Formula & Symmetry & System & Functional & Remark & Result & lab value \\
\hline
NaMg14Nb & P-6m2 & +3% biaxial strain in the (11-20) plane, other dimensions held & PET-OMAD-S (machine-learned potential) & - & energy difference ΔE with respect to the unstrained lattice 10.44 meV per atom; mean in-plane stress σ$_{∥}$ (positive = tensile) 2.363 GPa & - \\
4H-carborundum & - & initial space group P63mc & r2SCAN & - & energy relative to the Cm phase -302.5 meV per atom & - \\
TlCl (thallous chloride) & #221 & - & B3PW91 & - & calculated bandgap energy 3.2 eV & band gap = 3.2 eV (single crystal, luminescence excitation spectra) \\
TiMo$_{3}$S$_{4}$Se$_{4}$ & #25 & biaxially strained by +1% in the (010) plane & LDA & - & energy difference ΔE with respect to the unstrained lattice 2.626 meV per atom; mean in-plane stress σ$_{∥}$ (positive = tensile) 2.336 GPa & - \\
NbSnSe$_{4}$ & - & sheet & r2SCAN & - & E$_{vac}$ − E$_{F}$ 5.4 eV & - \\
Zr$_{2}$Al & #140 & +1% biaxial strain in (001), no Poisson relaxation & PBEsol & - & calculated bandgap energy 0.0 eV & unstrained Zr2Al (phase not stated): band gap = 0 eV (metallic, no gap) \\
RuNi$_{3}$GeSi$_{3}$ & #146 & - & PBEsol & - & D(E) averaged from about 0.2 eV below to about 0.2 eV above E$_{F}$ 0.358 states/eV per atom & - \\
Zr2SSe3 & P3m1 & - & GFN1-xTB (tight binding) & doubtful: it relaxed to a cell whose proportions differ from the given one's by over 8% & lowest zone-centre optic mode frequency (negative when imaginary) 19.62 cm-1 & - \\
alpha-BiI & C2/m & - & LDA & - & V/N 38 Å³ per atom & volume = 39.31 Å³/atom (diffraction) \\
argutite (germanium oxide) & - & - & GW (G0W0@PBE) & - & calculated bandgap energy 3.1 eV & band gap = 4.68 eV (rutile, 10 K, optical absorption) \\
BaSrHf2O6 & P4/mmm & uniaxially strained by +2% along [010], zero transverse strain & r2SCAN & - & hole conductivity effective mass (directional harmonic mean) 1.329 m_e; energy difference ΔE with respect to the unstrained lattice 5.361 meV per atom; uniaxial normal stress (compression negative) 5.912 GPa & - \\
HfTi3VN5 & Cm & +2% biaxial strain in the (100) plane & r2SCAN & - & D(E) averaged from about 0.2 eV below to about 0.2 eV above E$_{F}$ 0.365 states/eV per atom; mean in-plane stress σ$_{∥}$ (positive = tensile) 10.41 GPa & - \\